crystal, space group, case, experimental value, functional, result
B20 FeGe, P213, -, -, "r²SCAN, with independent particles", film's extinction coefficient k at 248 nm 2.78; film's refractive index n at 248 nm 2.65
HgGa2Se3, #11, -, -, DD-r²SCANH with spin-orbit coupling, excess of the least direct gap over the band gap by DD-r2SCANH 0.00 eV
layered Li2MnO3, #12, -, "band gap = 2.17 eV (powder, diffuse reflectance)", r²SCANh, band gap by r2SCANh 3.83 eV; excess of the least direct gap over the band gap by r2SCANh 0.06 eV
Cs2PtC2, #164, -, -, r²SCAN, formation energy -0.16 eV/atom
NaGd2Se3, #12, -, -, r²SCAN, magnetic moment 0.00 μB/atom
zinc-blende ZnTe, -, -, "band gap = 2.2 eV (approximate), band gap = 2.3 eV (300 K)", HSE06, computed least direct gap 2.32 eV; computed band gap with spin-orbit coupling 2.02 eV
ullmannite-type BiIrS, -, -, -, r²SCAN, lattice thermal conductivity along a at 300 K by the Boltzmann equation in r2SCAN 16.03 W/(m K); lattice thermal conductivity along b at 300 K by the Boltzmann equation in r2SCAN 16.03 W/(m K); lattice thermal conductivity along c at 300 K by the Boltzmann equation in r2SCAN 16.03 W/(m K); free path beyond which half of the heat is carried at 300 K by the Boltzmann equation in r2SCAN 154.5 nm; mean lattice thermal conductivity with one isotope of each element at 300 K by the Boltzmann equation in r2SCAN 16.14 W/(m K); share of the heat-carrying phonons' scattering that is by four-phonon collisions at 300 K by the Boltzmann equation in r2SCAN 5.4 %
RuSi4P4, #1, -, -, G0W0 from r²SCAN (with r²SCAN's spin-orbit coupling added), computed least direct gap by G0W0 with spin-orbit coupling 2.38 eV; computed excess of the least direct gap over the band gap by G0W0 with spin-orbit coupling 0.44 eV
W3B2, #127, -, -, r²SCAN, width of the hyperbolic range of photon energy 0.00 eV; chroma C* 9; lightness L* 84; redness a* 2; yellowness b* 8; least plasma energy over polarisations 5.51 eV
NdAsO4, I41/a, -, -, r²SCAN, electronic permittivity by r2SCAN 3.70
LiY6Ni2, #71, -, -, PBEsol, density 4.99 g/cm³; energy above competing phases 27 meV/atom; states at Fermi level 1.29 per eV per atom
Fe3AlSi2, P4/mmm, "(111) surface, no spin", -, r²SCAN, surface energy 2.80 J/m2